First-principles data

Compound	Symmetry	Method	Result	experiment
Al₃P₂As	No. 156	GW (G0W0 from PBE)	calculated E_g 1.98 eV	-
NbAs2	Pa-3	AM05	V/N 20.9 Å³ per atom	NbAs2 (C2/m): volume = 18.01 Å³/atom (295 K, diffraction)